Calculated properties

VSn (P6/mmm) by PBEsol → computed band gap Eg 0.00 eV
AgInSn (R3m) by HSE12s → computed band gap Eg 0.00 eV
HfZrCoAs (P21/m) by HISS → computed band gap Eg 0.00 eV
HfTiMoNi (P4mm) by HISS+SOC → computed band gap Eg 0.00 eV
Rb2NaMnH6 (P-3m1), (11-20) slab, 11.9 Å film by HISS → computed band gap Eg 2.65 eV
Ga4AlP4Sb (Cm), (010) slab, 3.9 Å film by HISS+SOC → computed band gap Eg 2.71 eV
Y2Mo2Ge2C (C2/m), (100) slab, 4.6 Å film by HSE06 → computed band gap Eg 0.00 eV
Zr4FeCu3 (P4/mmm), (110) slab, 11.3 Å film by HSE06 → computed band gap Eg 0.00 eV
CsCl-type PdCu by r2SCAN+SOC → computed band gap Eg 0.00 eV [lab value: band gap 0 eV (metallic, no gap)]
CrPd8 (I4/mmm) by HSE06 (remark: not the ground state) → computed band gap Eg 0.00 eV
MnAgIn2S4 (I-42m) by PBEsol+DMFT → computed band gap Eg 0.00 eV
AgSn2Bi (Cmcm), (001) slab, 8.5 Å film by HSE06 → computed band gap Eg 0.00 eV
HfTaNb (P3m1) by HSE06 → computed band gap Eg 0.00 eV
YHOSe (P21/m), (100) surface, 20.6 Å film by HISS → computed band gap Eg 3.51 eV
MnIr5 (Cmmm), (010) slab, 11.4 Å film by PBEsol+SOC → computed band gap Eg 0.00 eV
Zn3Sb2 (P-1), (100) slab, 4.2 Å film by HSE06 → computed band gap Eg 1.36 eV